{"formula": "PbSiCSn", "sg": "P3m1", "xc": "rev-vdW-DF2", "average volume per atom [Å³/atom]": 20.5}
{"formula": "ZrSnH2", "sg": "Pmm2", "xc": "DFT (PBE)", "average volume per atom [Å³/atom]": 15.3}
{"formula": "InGaO2", "sg": "R3m", "xc": "PBE+D3", "average volume per atom [Å³/atom]": 15.4}
{"formula": "anti-Ruddlesden-Popper Ba4Sb2O", "sg": "I4/mmm", "xc": "DFT-LDA", "average volume per atom [Å³/atom]": 34.0, "lab value": "volume = 33.55 Å³/atom (diffraction)"}
{"formula": "antifluorite Mg2Ge", "sg": "Fm-3m", "xc": "PET-OMat-S (machine-learned potential)", "average volume per atom [Å³/atom]": 22.0}
{"formula": "ZnCdHg2S2Te2", "sg": "P3m1", "case": "-1% biaxial strain in the (0001) plane", "xc": "DFT-LDA", "average volume per atom [Å³/atom]": 27.0}
{"formula": "PdNi3Ge2Si2", "sg": "Pm", "xc": "CHGNet 0.3.0 (machine-learned potential)", "average volume per atom [Å³/atom]": 13.7}
{"formula": "ZrNb2MoN4", "sg": "Cm", "case": "+2% biaxial strain in the (100) plane", "xc": "PET-OMat-S (machine-learned potential)", "average volume per atom [Å³/atom]": 11.5}
{"formula": "InBN2", "sg": "P-6m2", "xc": "rev-vdW-DF2", "average volume per atom [Å³/atom]": 12.0}
{"formula": "Ge2Sb2Se5", "sg": "Cm", "xc": "rev-vdW-DF2", "average volume per atom [Å³/atom]": 27.2}
{"formula": "Cs2PbSnBr6", "sg": "P4/mmm", "case": "-2.4% biaxial strain in the (110) plane", "xc": "PET-OMat-S (machine-learned potential)", "average volume per atom [Å³/atom]": 41.2}
{"formula": "InGa2N3", "sg": "I-4m2", "case": "+1% biaxial strain in the (001) plane", "xc": "GFN1-xTB (tight binding)", "average volume per atom [Å³/atom]": 14.3}
{"formula": "Rb2MgC2O6", "sg": "R-3m", "xc": "MACE-MPA-0 (machine-learned potential)", "average volume per atom [Å³/atom]": 13.9}
{"formula": "NaCuHg", "sg": "P-6m2", "xc": "DFT (PBE)", "average volume per atom [Å³/atom]": 21.6}
{"formula": "ScTlS2", "sg": "P6_3/mmc", "case": "-1.2% biaxial strain in the (10-10) plane", "xc": "DFT (PBE)", "average volume per atom [Å³/atom]": 23.2}
{"formula": "SnBi2P2I2", "sg": "R3m", "xc": "PBE+D3(BJ)", "average volume per atom [Å³/atom]": 28.5}
{"formula": "Ti2TaNbN4", "sg": "P2/m", "case": "at 12 GPa", "xc": "vdW-DF-cx", "average volume per atom [Å³/atom]": 9.7}
{"formula": "In2GaAlO6", "sg": "Cm", "xc": "MACE-MPA-0 (machine-learned potential)", "average volume per atom [Å³/atom]": 11.6}
{"formula": "MgSiSb2", "sg": "Pna2_1", "xc": "PET-OMAD-S (machine-learned potential)", "average volume per atom [Å³/atom]": 29.9}
{"formula": "TiO2", "sg": "P3_221", "case": "+0.75% biaxial strain in the (0001) plane", "xc": "DFT-LDA", "average volume per atom [Å³/atom]": 15.4, "lab value": "unstrained TiO2 (P42/mnm): volume = 10.41 Å³/atom (diffraction)"}
{"formula": "β1-PdZn", "case": "-1.6% uniaxial strain along [001]", "xc": "DFT (PBE)", "average volume per atom [Å³/atom]": 14.4, "lab value": "unstrained PdZn (P4/mmm): volume = 14.06 Å³/atom (diffraction)"}
{"formula": "CoZn5O6", "sg": "P3m1", "case": "+1% biaxial strain in the (0001) plane", "xc": "rigid-ion Morse (force field)", "average volume per atom [Å³/atom]": 11.7}
{"formula": "zinc-blende AlP", "sg": "F-43m", "xc": "RPBE+D3", "average volume per atom [Å³/atom]": 20.6}
{"formula": "HfAu3", "sg": "R-3m", "xc": "r2SCAN+rVV10", "average volume per atom [Å³/atom]": 18.1}